Calculations on orthorhombic CaCu₂O₃ (calcium copper oxide) [Cmmm] with r²SCAN+rVV10 yield a theoretical band gap of 0.00 eV.

With AK13, we obtain for rhombohedral SrCd₂As₂O₈ [R3̄] a theoretical band gap of 3.23 eV.

In experiments on Nb3In (Pm-3n) at ambient pressure, the band gap is 0 eV (a metal, no gap). Calculations on cubic intermetallic Nb₃In [Pm3̄n] (under 12 GPa pressure) with HISS yield a theoretical band gap of 0.00 eV.

Calculations on cubic BaSrFe₂C₆ (barium strontium iron carbide) [Fm3̄m] with WC yield a theoretical band gap of 0.00 eV.

Calculations on YCuSSe [P3m1] with rSCAN yield a theoretical band gap of 1.50 eV.

With DD-PBE0, we obtain for trigonal Na₃In₂GaO₆ (sodium indium gallium oxide) [P3̄1m] (-2% uniaxial deformation along [0001]) a theoretical band gap of 4.98 eV.

With BLYP, we obtain for tetragonal intermetallic YRhAl₅ [P4/mmm] a theoretical band gap of 0.00 eV.

Calculations on trigonal intermetallic Nb₂W₃Ta₄ [P3̄m1] with HSE12s yield a theoretical band gap of 0.00 eV.

With HSE06, we obtain for tetragonal intermetallic MgTi₂W [P4/mmm] a theoretical band gap of 0.00 eV.

With r²SCAN+D4, we obtain for hexagonal Ca₃GaAsO₃ [P6₃/mmc] a theoretical band gap of 1.26 eV.

With LDA, we obtain for rhombohedral Sr₂PdSe (strontium palladium selenide) [R3̄m] (in the Ba₂PdSe lattice) a theoretical band gap of 0.65 eV.

Calculations on trigonal RbGaAsH [P3m1] with HSE06 yield a theoretical band gap of 1.73 eV.

With HSE06, we obtain for rhombohedral CaMgSe₂ (calcium magnesium selenide) [R3̄m] a theoretical band gap of 3.38 eV.

When unstrained LiO (P63/mmc) is measured, the optical gap is 3.0 eV (powder, 295 K, UV/Vis diffuse reflectance). With GLLB-SC, we obtain for LiO [P-6m2] (+1.5% shear strain between [0001] and [11-20]) a theoretical band gap of 4.07 eV.

With r²SCAN+rVV10, we obtain for orthorhombic intermetallic NbRu₅ [Cmmm] (in the NbNi₅ lattice) a theoretical band gap of 0.00 eV.

As measured, unstrained FeSi2 (β, Cmce) has a band gap of 0.85 eV (direct). Calculations on FeSi2 [Fm-3m] (+1% biaxial strain in the (111) plane) with GW (G0W0 from PBE) yield a theoretical band gap of 0.00 eV.

Calculations on Rb4Se3S [P3m1] with LDA yield a theoretical band gap of 1.05 eV.

Calculations on tetragonal Y₂ScInN₄ (yttrium scandium indium nitride) [P4/mmm] with HSE06 yield a theoretical band gap of 0.66 eV.

Calculations on orthorhombic aluminum monoxide [Immm] (in the GaO lattice) with HSE06 yield a theoretical band gap of 3.45 eV.

Calculations on NbVW [I4mm] with HSE06 yield a theoretical band gap of 0.00 eV.

With HSE06, we obtain for orthorhombic intermetallic YPt₂Ag₃ [Imm2] a theoretical band gap of 0.00 eV.

With HSE06, we obtain for YScCu2O4 [P-3m1] a theoretical band gap of 3.77 eV.

Calculations on monoclinic Ca₂LaTaO₆ (calcium lanthanum tantalum oxide) [C2/m] with HSE06 yield a theoretical band gap of 4.66 eV.

With HSEsol, we obtain for tetragonal AgCuIn₂Te₄ (silver copper indium telluride) [I4̄2m] a theoretical band gap of 0.58 eV.

Calculations on monoclinic Al₃AsTe₂ [C2/m] with HISS yield a theoretical band gap of 0.00 eV.

Calculations on orthorhombic potassium niobate with HSE06 yield a theoretical band gap of 3.42 eV.

As measured, unstrained AlP (zincblende, F-43m) has a band gap of 2.45 eV (298 K, indirect). With LC-ωPBE, we obtain for zinc-blende AlP [F-43m] (+3.6% uniaxial strain along [111]) a theoretical band gap of 6.62 eV.

Calculations on cubic Cs₃TeF [Pm3̄m] with DSH yield a theoretical band gap of 3.84 eV.

With TPSS, we obtain for tetragonal intermetallic Ti₂Bi [I4/mmm] (+1% equibiaxial strain in (100)) a theoretical band gap of 0.00 eV.

With HSE06, we obtain for orthorhombic intermetallic HfZrCoNi [Amm2] (-2% equibiaxial strain in (001)) a theoretical band gap of 0.00 eV.

With PBEsol, we obtain for monoclinic Sr₂ScNbO₆ (strontium scandium niobium oxide) [C2/m] (applied [001]–[010] shear of +1.2%) a theoretical band gap of 3.03 eV.

With HSE12, we obtain for tetragonal AlB₂N₃ [I4̄m2] (+1.5% equibiaxial strain in (110)) a theoretical band gap of 4.72 eV.